First-principles data

| Compound | Space group | System | Functional | Calculated electronic band gap [eV] | measured |
|---|---|---|---|---|---|
| W3MoS2Te6 | Pm | - | DFT (PBEsol) | 0.00 | - |
| BaSrTi<sub>2</sub>O<sub>6</sub> (BST50) | Cm, monoclinic | - | DFT (PBEsol) | 2.04 | Ba0.5Sr0.5TiO3 (alloy, Pm-3m): optical gap 3.2 eV (film, spin-coated at 8000 rpm on Si(100), annealed 850 C, reflectance Tauc plot) |
| NbW<sub>3</sub>S<sub>3</sub>Se<sub>5</sub> | Pm, monoclinic | +3.6% biaxial strain in the (001) plane, other dimensions held | PBE+D3(BJ) | 0.00 | - |
| moissanite-6H (silicon carbide) | - | +1.5% biaxial strain in the (0001) plane | GW (G₀W₀@PBE) | 2.75 | unstrained SiC (6H, P63mc): band gap 3.0 eV (indirect) |
| LuScSi<sub>2</sub>O<sub>7</sub> | C2, monoclinic | at 2 GPa | mBJ | 6.02 | - |
| Sc<sub>3</sub>AlN<sub>4</sub> | P4/mmm, tetragonal | - | DFT (PBE) | 0.16 | - |
| NiPt | R-3m, rhombohedral | - | LAK | 0.00 | Pt0.5Ni0.5 (alloy, disordered fcc, Fm-3m): band gap 0 eV (a metal, no gap) |
| CoFe | Pm-3m, cubic | +1% uniaxial strain along [111] | DFT-LDA | 0.00 | unstrained CoFe (phase not stated): band gap 0 eV (metallic, no gap) |
| Hf<sub>5</sub>S<sub>2</sub>Se<sub>8</sub> | P-3m1, trigonal | - | HSE06@PBE | 1.03 | HfS0.4Se1.6 (alloy, CdI2-type layered hexagonal, P-3m1): band gap 1.35 eV (300 K, optical absorption) |
| Sc<sub>2</sub>BiAlO<sub>6</sub> | R3, rhombohedral | - | HSE06 hybrid DFT | 4.00 | - |
| GeHf<sub>2</sub>O<sub>6</sub> | C222, orthorhombic | +1.5% biaxial strain in the (100) plane | HSE06@PBE | 5.98 | - |
| Sr<sub>3</sub>P<sub>4</sub> | Fdd2, orthorhombic | - | HSE06@PBE | 1.50 | - |